r²SCAN run on Tl4Mo3Se3 [P63/m, hexagonal] finished: magnetic moment = 0.00 μB per atom
r²SCAN+U run on Ca2LaMn2O7 [I4mm, tetragonal] (remark: the magnetic order is undecided) finished: magnetic moment = 0.58 μB per atom
r²SCAN run on EuAsO4 (europium arsenate) [Cmcm, orthorhombic] finished: volume = 14.8 Å³ per atom; vs measured: EuAsO4 (I41/amd): volume = 13.62 Å³/atom (295 K, diffraction)
r²SCAN run on NaLuF4 (sodium lutetium fluoride) [P3, trigonal] finished: density = 6.56 g/cm³, energy above competing phases = -41 meV/atom, cohesive energy = 5.44 eV/atom
r²SCAN+rVV10 run on ThMnPN [P4/nmm] finished: formation energy = -1.49 eV per atom
r²SCAN run on WBe2B2 [I4/mmm, tetragonal] finished: formation energy = -0.15 eV per atom
r²SCAN run on LuMgTl [P-62m], (21-31) surface finished: surface energy = 1.12 J/m²
r²SCAN run on Mn5Ge3N [P63/mcm, hexagonal] finished: shear modulus = 60 GPa, Young's modulus = 147 GPa